Computed values

InGaSTe in Ima2; PET-OMat-S (machine-learned potential); volume per atom 29.3 Å³/atom
FeN2Zr4 in Cmcm, NM calculation; PBEsol; volume per atom 14.6 Å³/atom
BaCu2SiTe4 in I222; PET-OMat-S (machine-learned potential); volume per atom 31.9 Å³/atom
Cu2SnTe3 in Imm2; SevenNet-l3i5 (machine-learned potential); volume per atom 29.4 Å³/atom
GdSn3 in P4/mmm, uniaxial strain ∥ [110]: -1.5%; PBEsol; volume per atom 25.0 Å³/atom [expt.: unstrained GdSn3 (Pm-3m): volume = 25.46 Å³/atom (diffraction)]
AuLi2Sb in F-43m; SevenNet-l3i5 (machine-learned potential); volume per atom 18.2 Å³/atom [expt.: volume = 16.71 Å³/atom (diffraction)]
Ti3MoAl2 in Cmmm, +3% biaxial strain in the (100) plane; r2SCAN; volume per atom 16.6 Å³/atom
AlCu2Rh2Ti3 in Pmm2; PET-OMat-S (machine-learned potential); volume per atom 14.7 Å³/atom
CuInTe2 in Pmn21, -1.5% biaxial strain parallel to (001); HSE06; volume per atom 30.3 Å³/atom [expt.: unstrained CuInTe2 (I-42d): volume = 29.33 Å³/atom (diffraction)]
Mg2CdZnS4 in P3m1; SCAN+rVV10; volume per atom 22.2 Å³/atom
Mg2PbS3 in P3m1; MS0; volume per atom 26.2 Å³/atom
AuMn2Ni2 in P4/mbm; SevenNet-l3i5 (machine-learned potential) (remark: doubtful: it relaxed to a cell whose proportions differ from the given one's by over 8%); volume per atom 13.6 Å³/atom
Ga4Al2N3AsP2 in R3, +0.8% biaxial strain in the (0001) plane; PBEsol; volume per atom 15.7 Å³/atom
Co3MoSi4 in R3; r2SCAN; volume per atom 11.8 Å³/atom
AgH3K in I4/mmm; MS1; volume per atom 14.3 Å³/atom
Ga2Si2O7 in C2/m; SevenNet-l3i5 (machine-learned potential); volume per atom 10.7 Å³/atom
Co5Ni5Pd2 in C2/m; PET-OMat-S (machine-learned potential); volume per atom 11.6 Å³/atom
Ti3Sn in Cmcm, at 4 GPa; LDA; volume per atom 16.4 Å³/atom
GeO6PbTi2 in Fm-3m, under an applied pressure of 8 GPa; B3PW91; volume per atom 11.4 Å³/atom
C14H8Te2 in P21/c; HSE06+D3(BJ); volume per atom 12.6 Å³/atom
Br2GeH2 in C2/m; LDA (remark: doubtful: it relaxed to a cell whose proportions differ from the given one's by over 8%); volume per atom 20.9 Å³/atom
C8H4N2 in P21/c; HSE06+D3; volume per atom 11.4 Å³/atom [expt.: volume = 11.77 Å³/atom (293 K, diffraction)]
LiMnBi in P4/nmm; PBEsol; volume per atom 22.4 Å³/atom
Se2Si in P-3m1; optB88-vdW; volume per atom 22.4 Å³/atom [expt.: Se2Si (Ibam): volume = 28.25 Å³/atom (diffraction)]
AlMo3 in Immm; EAM (force field); volume per atom 16.1 Å³/atom
S2Se4SnZn5 in C2/m; PET-MAD-S 1.6 (machine-learned potential); volume per atom 20.8 Å³/atom
Ca3GeSiSr in Cm; PBEsol; volume per atom 28.2 Å³/atom
Pb2SiO4 in Pnma; PBEsol; volume per atom 14.9 Å³/atom [expt.: Pb2SiO4 (C2): volume = 16.01 Å³/atom (diffraction)]
PbPtTi in F-43m; PBEsol; volume per atom 20.4 Å³/atom
Cu2O3S in P21/c, +1.6% biaxial strain parallel to (010); r2SCAN; volume per atom 11.6 Å³/atom
GeS4Si in I-4, -3% biaxial strain parallel to (100); HSE06; volume per atom 22.4 Å³/atom
Ca2MnRh3 in R-3m; SevenNet-0 (machine-learned potential); volume per atom 18.4 Å³/atom